DFT results

| compound | symmetry | system | expt. | method | computed energy band gap [eV] |
|---|---|---|---|---|---|
| Ba2AgAs | R-3m | on the lattice of Ba2AgP | - | WC | 0.57 |
| GaBP2 | P3m1 | -1.5% biaxial strain in the (0001) plane | - | HSE06 hybrid DFT | 0.70 |
| Sc3HfZr2Ni6 | C2/m | -1% biaxial strain in the (001) plane | - | HISS | 0.00 |
| Y6WO12 | R-3 | +3% biaxial strain in the (11-20) plane, other dimensions held | - | r2SCAN meta-GGA | 3.61 |
| ordered MgSe0.25Te0.75 | I-42m | -1.6% biaxial strain in the (001) plane | - | GW (G0W0@PBE) | 3.54 |
| Mg3Hg2Se3Te2 | Cm | - | - | HISS+SOC | 1.42 |
| MgCd2Hg2Te5 | R3m | - | - | HSE06 hybrid DFT | 0.85 |
| TaS2H | R3m | - | - | DFT-LDA | 1.75 |
| CsNaCdS2 | I-4m2 | - | - | r²SCANh | 2.80 |
| Mo3TiC2Ge2 | P3m1 | on the lattice of Nb3TiC2Ge2 | - | GGA-PBEsol | 0.00 |
| Ba2AgAuO4 | C2/m | - | - | HSE06 hybrid DFT | 2.56 |
| ordered Si0.25Ge0.75 | R3m | +3% biaxial strain in the (0001) plane | - | r²SCAN50 | 2.37 |
| chalcopyrite CdGeP2 | - | - | band gap 1.8 eV (77 K, direct, E parallel c, photoluminescence) | HSE06 hybrid DFT | 1.72 |
| NbRu5Al4 | P4/mmm | - | - | HSE06 hybrid DFT | 0.00 |
| LiAlSe2 | I-42d | - | LiAlSe2 (Pna21): band gap 3.6 eV (powder, optical band gap) | WC | 2.90 |
| B19 TiPd | Pmma | -1.2% biaxial strain in the (100) plane | - | HSE12 | 0.00 |
| LiYNiSi | F-43m | - | - | rSCAN | 0.66 |
| Nb6C2ON3 | Cm | +1.2% biaxial strain in the (001) plane | - | MS-PBEl | 0.00 |
| AlVO4 | F-43m | at 3 GPa | - | DFT-LDA | 3.54 |
| Ca2AuO2Br | R-3m | - | - | DD-RSH-CAM | 5.02 |
| MgCd3Te2S2 | Fmm2 | - | - | evGW@r²SCAN | 2.09 |
| Cd3InAlS6 | R3m | - | - | HSE06+D3(BJ) | 0.52 |
| MgThI2Br4 | C2/m | - | - | DD-r²SCANH | 5.34 |
| ordered In0.8Ga0.2Sb | Imm2 | - | In0.8Ga0.2Sb (alloy, F-43m): band gap 0.23 eV (polycrystal, 300 K, electrical and optical) | HSE06 hybrid DFT | 0.28 |